Calculated properties

AgNbO3 (space group C2/m) / GGA-PBEsol / average volume per atom 12.9 A^3/atom; vs expt.: AgNbO3 (Pbcm): volume = 12.15 Å³/atom (292 K, diffraction)
HfZr5Se6 (space group P-62m) / GGA-PBEsol / density of states within about 0.4 eV of the Fermi energy 0.447 states/eV per atom / shear modulus (VRH average) 39.83 GPa / modulus of elasticity (Hill average) 106.5 GPa / C11 140.7 GPa / C12 100.7 GPa / C13 75.42 GPa
W2Mo2S2Te5Se (space group Cm), +3% equibiaxial strain in (001), other strain components zero / HSE06+D3 / theoretical lowest direct bandgap 1.361 eV / strain energy per atom 23.71 meV atom⁻¹ / ⟨σ∥⟩ (tension positive) 5.307 GPa
Sr2CuO2Cl2 (space group I4/mmm), uniaxially strained by +2% along [110] / PBEsol+DMFT / largest paramagnetic-state d-shell local moment at long times 0.823 μ_B / largest instantaneous d-electron local moment 0.926 μ_B
PbHg3SeTe3 (space group Pmm2), fixed PbCd3SeTe3 cell / HSE06 / theoretical VBM–CBM gap 1.03 eV
TiW2Mo4Al (space group R3m), uniaxially strained by +1% along [0001] / PET-OMat-S (machine-learned potential) / strain energy per atom 1.118 meV atom⁻¹ / uniaxial stress (+ tensile, − compressive) 2.237 GPa
TaTiCo6 (space group Pmm2) / GGA-PBEsol / largest Ti–ligand distance in the first coordination shell 2.624 Å
Sr2FeCuP2 (space group P-6m2) / r²SCAN (remark: not the ground state) / ΔEf -0.78 eV/atom